crystal & space group & system & method & remark & result & experiment \\
\hline
CuAu-ordered GaAlN₂ & - & P = 16 GPa & PET-OMAD-S (machine-learned potential) & - & volume 10.2 Å³/atom & - \\
LaLuO₃ & P6₃/mmc & - & DFT (PBEsol) & - & hole mass (harmonic mean over directions) 2.602 m_e; shear modulus (Hill average) 60.06 GPa; Young's modulus (Hill average) 157.6 GPa; elastic constant C11 229.0 GPa; elastic constant C12 122.8 GPa & - \\
TiTa₃Nb₂C₆ & P3m1 & - & r2SCAN meta-GGA & - & density 10.67 g/cm³; mean distance to the nearest neighbour 2.218 Å; lattice constant a 3.148 Å; lattice constant c 15.39 Å; mean distance from the Ti site to its 6 nearest neighbours 2.202 Å & - \\
Cs₂SrCaH₆ & Fm-3m & - & DD-RSH-CAM & - & calculated smallest direct gap 5.304 eV & - \\
Ca₆Mg₃AgAu₂ & Cmmm & - & PET-OMAD-S (machine-learned potential) & - & bulk modulus 35 GPa & - \\
Mg₂CdSn₂Te₅ & R3m & - & DFT-LDA & - & calculated band gap 0.22 eV & - \\
CsTlBr₂ & R-3m & - & PET-OMAD-S (machine-learned potential) & - & volume 40.3 Å³/atom & - \\
LaYAg₂ & Amm2 & - & DFT (PBEsol) & - & lowest optical phonon at the zone centre (negative if imaginary) 74.75 cm⁻¹; electron-phonon coupling constant λ 0.637; electrons' mean free path at 300 K 2.860 nm & - \\
Li₂HgGeTe₄ & I-42m & - & DFT (PBEsol) & - & lowest optical phonon at the zone centre (negative if imaginary) 29.33 cm⁻¹ & - \\
RuAl₅ & I4/mcm & - & SevenNet-l3i5 (machine-learned potential) & without LO-TO splitting & top optical phonon 398 cm-1 & - \\
ScGe₂ & Cmcm & +3.6% axial strain along [001] at fixed cross-section & MS1 & - & density of states within about 0.2 eV of the Fermi level 0.380 states/eV per atom & - \\
C54 TiGe₂ & - & - & DFT (PBEsol) & - & lowest optical phonon at the zone centre (negative if imaginary) 94.12 cm⁻¹ & - \\
Cu₄AgAl₅ & P4/mmm & - & r2SCAN meta-GGA & - & energy of formation -0.13 eV/atom & - \\
Hf₂TiGeC₄ & P3m1 & lattice fixed to that of Hf₂TiSiC₄ & HSE06 hybrid DFT & - & calculated band gap 1.59 eV & - \\
RuAg3 & P-6m2 & on the lattice of RuRh3 & HSE06 hybrid DFT & - & calculated band gap 0.00 eV & - \\
Sc3Al2N5 & R-3m & +1% biaxial strain in the (0001) plane & r2SCAN-L & - & volume 10.3 Å³/atom & - \\
2H-MoTe₂ & P6₃/mmc & +1% uniaxial strain parallel to [11-20] & r2SCAN+rVV10 & - & lattice constant c 14.18 Å; density 7.497 g/cm³; mean distance to the nearest neighbour 2.721 Å; shortest distance from Mo to its first shell of neighbours 2.721 Å; longest distance from Mo to its first shell of neighbours 2.729 Å; mean transverse strain -0.225 % & unstrained MoTe2 (P63/mmc): density 7.78 g/cm³; unstrained MoTe2 (P63/mmc): a = 3.52, c = 13.91 Å (single crystal, 100 K, single-crystal X-ray diffraction) \\
TlSbF₄ & C2 & +2% biaxial strain in (001), no Poisson relaxation & HISS & without LO-TO splitting & top optical phonon 556 cm-1 & - \\
Sc2MnOs2Sn & P-3m1 & - & DFT (PBEsol) & - & density of states within about 0.2 eV of the Fermi level 0.457 states/eV per atom; spin polarisation near the Fermi level -47.48 %; shear modulus (Hill average) 76.55 GPa; Young's modulus (Hill average) 198.3 GPa; elastic constant C11 279.5 GPa; elastic constant C12 114.0 GPa & - \\
Hf₂Sn & Cmmm & - & HSE06 hybrid DFT & - & energy of formation -0.32 eV/atom & - \\
Ti₄NiAg & P4/mmm & - & DFT (PBEsol) & - & calculated band gap 0.00 eV & - \\
Pt₂Pb₃Se₂Te₃ & R3m & - & vdW-DF-cx & - & energy of formation -0.28 eV/atom & - \\
BaSrH₂N₂ & Amm2 & - & DFT (PBEsol) & doubtful & static permittivity 19.9 & - \\
Cd₂PbO₄ & C2/m & - & DFT (PBEsol) & - & hole mass (harmonic mean over directions) 1.142 m_e; shear modulus (Hill average) 21.55 GPa; Young's modulus (Hill average) 58.79 GPa; longitudinal speed of sound in a polycrystal 3.502 km/s & - \\